First-principles data

## CdCrF6 in R-3
GGA-PBEsol results
volume: 13.4 Å³/atom
observed: volume 13.42 Å³/atom (diffraction)

## TiFeRhGe in F-43m
RPA@PBEsol results
remark: doubtful: it includes the strain energy of another functional's geometry
formation energy: -0.54 eV/atom

## Au2CuPd7Sn2 in Cm
SCAN+rVV10 results
remark: doubtful: it includes the strain energy of another functional's geometry
formation energy: -0.32 eV/atom

## HfTa2C in Cmmm, Cmmm-ordered, unlike-pair fraction 44%
SevenNet-l3i5 (machine-learned potential) results
volume: 16.3 Å³/atom

## Cr2Co3Cu in P4/mmm
OFR2 results
density of states within about 0.2 eV of the Fermi level: 1.125 states/eV per atom
spin polarisation near the Fermi level: -26.43 %
largest spin moment on one atom: 0.653 μB

## In4NAs2Sb in P-4m2
GGA-PBEsol results
formation energy: 0.04 eV/atom

## FeCo8 in I4/mmm, uniaxial [110] strain of +2%, laterally clamped
GGA-PBEsol results
density of states within about 0.2 eV of the Fermi level: 1.059 states/eV per atom
spin polarisation near the Fermi level: -70.09 %
largest spin moment on one atom: 2.612 μB
energy relative to the unstrained cell: 4.331 meV/atom
uniaxial stress, positive in tension: 6.167 GPa

## Zn2SeO in P-4m2
HSE06 results
theoretical smallest direct gap: 1.482 eV

## Ba4RhP in C2/m, (001) plane strained biaxially by -1.6%
r²SCAN results
density of states within about 0.2 eV of the Fermi level: 0.636 states/eV per atom
energy relative to the unstrained cell: 2.188 meV/atom
mean in-plane stress, positive in tension: -0.363 GPa

## Au2Ag6Sb in Immm
GGA-PBEsol results
volume: 17.6 Å³/atom

## SrCuNiP2 in F222, I-4m2-ordered
PET-OMat-S (machine-learned potential) results
volume: 16.0 Å³/atom

## KLaTi2O6 in P4/mmm
r²SCAN results
bulk modulus: 193 GPa